Computed values

At the GW (G0W0@PBE) level, SrHfO₃ (R3m, no. 160) shows a calculated E_g (direct) of 5.852 eV. Measurements on SrHfO3 (Pnma) find a band gap of 6.1 eV (film, spectroscopic ellipsometry).

According to GGA-PBE, Pb₈SeTe₇ (C2/m, no. 12) (+1.6% strain along [010], no Poisson relaxation) has a mean nearest-neighbour distance of 3.241 Å, a shortest Pb nearest-neighbour distance of 3.154 Å and a longest Pb–neighbour distance in the first coordination sphere of 3.325 Å.